Computed values

Compound & Space group & System & Functional & Remark & Result & measured \\
\hline
LaOBiTe2 & Cmme & Se substituting for Te (5-fold site), 1 in 12 & PBEsol & - & lattice constant a 5.983 Å; lattice constant b 5.997 Å; lattice constant c 15.68 Å; mean distance from the doped site to its nearest neighbour 2.658 Å; change in volume per atom -1.161 % & - \\
tetragonal Pb₅S₄Te & #87 & - & PBE & doubtful: it includes the strain energy of another functional's geometry & energy of formation -0.5 eV/atom & - \\
hexagonal ZrN (zirconium mononitride) & #194 & - & rVV10 & doubtful: it includes the strain energy of another functional's geometry & energy of formation -1.7 eV/atom & ZrN (Fm-3m): formation enthalpy -368.4 kJ/mol, or -1.909 eV/atom (298 K) \\
Fe2CoPd & P4/mmm & (110) surface, 7.6 Å film & PBE & - & work function 4.4 eV & - \\
rhombohedral PbBrI & #160 & free-standing 2D crystal, 2 monolayers & vdW-DF-cx & - & cleavage energy 0.3 J/m2 & - \\
Sc2In & P63/mmc & (10-10) surface, 12.9 Å film & LDA & - & density of states within about 0.2 eV of the Fermi level 1.077 states/eV per atom & - \\
monoclinic silver(I) carbonate & - & neutral Agᵢ defect, supercell size: 36 atoms, reference: pure elements & LDA & doubtful: it includes the strain energy of another functional's geometry & defect formation energy 2.1 eV & - \\
MoReS3Se & P3m1 & neutral Mo-on-Re antisite, 24-atom cell, from the pure elements & PBE+D3(BJ) & doubtful: the reference from which the result counts may be unsound & defect formation energy -2.1 eV & - \\
Heusler Ni2MnSn & Fm-3m & (110) surface, 6.3 Å film & CHGNet 0.3.0 (machine-learned potential) & - & surface energy 0.8 J/m2 & - \\
Mg3ZnS4 & Pm-3m & neutral Zn interstitial, 32-atom cell, from the pure elements & PET-OMat-S+D3(BJ) (machine-learned potential) & - & defect formation energy 2.4 eV & - \\
vanadium aluminum carbide MAX phase(10-10) surface & #194 & film 7.6 angstroms in thickness & r²SCAN & - & density of states within about 0.2 eV of the Fermi level 0.840 states/eV per atom & - \\
trigonal NbTaC(11-20) surface & #156 & film 7.8 angstroms in thickness & PBE & - & surface energy 3.2 J/m2 & - \\
beta-silicon nitride & - & In_Si defect, 1 out of 12 & r²SCAN & - & lattice constant a 7.704 Å; lattice constant c 2.954 Å; mean distance from the doped site to its 4 nearest neighbours 2.020 Å; change in volume per atom 5.000 % & - \\
trigonal TiPdGe & #157 & neutral V_Ti defect, supercell size: 27 atoms, reference: pure elements & r²SCAN & - & defect formation energy 2.4 eV & - \\
monoclinic Ge₂BiSb₃Te₈ & #6 & neutral V_Sb defect (next to 3 Sb and 3 Te), supercell size: 28 atoms, reference: pure elements & MS2 & doubtful: it includes the strain energy of another functional's geometry & defect formation energy 0.8 eV & - \\
tetragonal SnSi₄C₃Ge₂ & #119 & - & PBEsol & - & energy of formation 0.4 eV/atom & - \\
Mg2Sc & P63/mmc & (10-10) surface, 5.5 Å film & r²SCAN & - & density of states within about 0.2 eV of the Fermi level 1.272 states/eV per atom & - \\
hexagonal Y₄P₂S₃ & #187 & - & r²SCAN & - & volume 25 Å³/atom & - \\
orthorhombic NbWO₄ & #65 & - & PBE & - & volume 12 Å³/atom & - \\
trigonal GeSi₂ & #156 & neutral Si_Ge defect (site 2 of 4), supercell of 36 atoms & HSE06@PBE & - & computed widest gap near the Fermi level 1.060 eV; computed gap between filled and empty levels 1.060 eV & - \\
Ge4SSe3 & Pm & neutral Ge-on-S antisite, 32-atom cell, from the pure elements & r²SCAN+rVV10 & doubtful: it includes the strain energy of another functional's geometry & defect formation energy 2.5 eV & - \\
NiFeSb & R3m & - & r²SCAN & - & computed gap between filled and empty levels 0.000 eV & - \\
tetragonal YNi₂B₂C (yttrium nickel borocarbide) & #139 & - & PBE & - & density of states within about 0.4 eV of the Fermi level 0.396 states/eV per atom & - \\
hexagonal TaWN₂(11-20) surface & #187 & film 8.7 angstroms in thickness & PBE & - & surface energy 2.0 J/m2 & - \\
Hf4AlN3 & P63/mmc & neutral Al vacancy, 48-atom cell & r²SCAN & - & density of states within about 0.4 eV of the Fermi level 0.299 states/eV per atom & - \\
monoclinic AgAlSSe & #9 & - & HSE06 & - & computed smallest direct gap 2.642 eV & - \\
monoclinic Si₂GeN₄ & #11 & neutral Si_Ge defect, supercell size: 42 atoms, reference: pure elements & r²SCAN & doubtful: it includes the strain energy of another functional's geometry & defect formation energy -2.6 eV & - \\
tetragonal CsRbAu₂ & #123 & - & PET-MAD-S 1.6 (machine-learned potential) & - & energy of mixing from CsAu and RbAu in the Pm-3m structure 6.446 meV/atom & - \\
rhombohedral MgAl₄(10-11) surface & #166 & film 10.1 angstroms in thickness & MEAM (force field) & - & surface energy 0.8 J/m2 & - \\
MgTa2O6 & P42/mnm & (001) surface, 9.2 Å film & HSE06@PBE & - & computed band gap 4.6 eV & MgTa2O6 (P42/mnm): optical gap 4.28 eV (at an unstated temperature, from the absorption edge in transmission, on a single crystal) \\
β-Sn3N4 & P63/m & (0001) surface, 8.7 Å film & LAK & doubtful: it includes the strain energy of another functional's geometry & surface energy 1.9 J/m2 & - \\
trigonal Zr₃ScInGa & #156 & - & MACE-MPA-0 (machine-learned potential) & - & volume 21 Å³/atom & - \\